Computed values

hybrid DFT (HSE06) predicts that MgO in Fm-3m has an E_form of -2.80 eV per atom. Experiment gives it a formation enthalpy of -601.5 kJ/mol (periclase, 298 K, assessed for consistency with phase equilibria).
vdW-DF2 gives α-Cd3P2 in P42/nmc an E_form of -0.06 eV per atom. As measured, it has a formation enthalpy of -27.4 kcal/mol, or -0.238 eV/atom (298 K).
r²SCAN+D3 gives hexagonal Sn3Zr5 in P63/mcm an E_form of -0.67 eV per atom. Measurements on it find a formation enthalpy of -569.6 kJ/mol (direct synthesis calorimetry).
optB88-vdW predicts that spinel Sc2ZnS4 has an E_form of -1.75 eV per atom.
BEEF-vdW predicts that CaMgSi in Pnma has an E_form of -0.43 eV per atom.
MS2 gives rhombohedral MnBi2Te4 in R-3m an E_form of -0.23 eV per atom.
revTPSS gives ErCl3 in C2/m (remark: it relaxed far from the starting structure) an E_form of -2.34 eV per atom. When it is measured, the formation enthalpy is -970 kJ/mol (298 K).
rev-vdW-DF2 predicts that tetragonal ZnBr2 in I41/acd has an E_form of -0.88 eV per atom. In experiments on it, the formation enthalpy is -78.6 kcal/mol (298 K).
r²SCAN+rVV10, corrected for spin-orbit coupling gives tetragonal AuI in P42/ncm an E_form of 0.01 eV per atom. In experiments on it, the formation enthalpy is 0 eV/atom (298 K).
B3LYP gives spinel Cr2CoO4 in Fd-3m an E_form of -2.30 eV per atom. Experimentally, it has a formation enthalpy of -1432.2 kJ/mol (spinel, 298 K).
hybrid DFT (HSE06) gives CrB-type NiB an E_form of -0.23 eV per atom. When it is measured, the formation enthalpy is -46.4 kJ/mol (orthorhombic, 298 K).
hybrid DFT (HSE06) predicts that triclinic Rb2In2Te6O16 in P-1 has an E_form of -1.25 eV per atom.
revPBE gives beta-AlLi in Fd-3m an E_form of -0.17 eV per atom. As measured, AlLi (Fd-3m) has a formation enthalpy of -48.1 kJ/mol (298 K).
revPBE+D3 predicts that CsCl-type AgMg has an E_form of -0.28 eV per atom. Experiment gives AgMg (Pm-3m) a formation enthalpy of -36.9 kJ/mol (at 273 K, by solution calorimetry).
BEEF-vdW predicts that Pb2MnO4 in P-421c has an E_form of -1.42 eV per atom.
MS2 gives tetragonal Mg3SrSiN4 in I41/a an E_form of -1.04 eV per atom.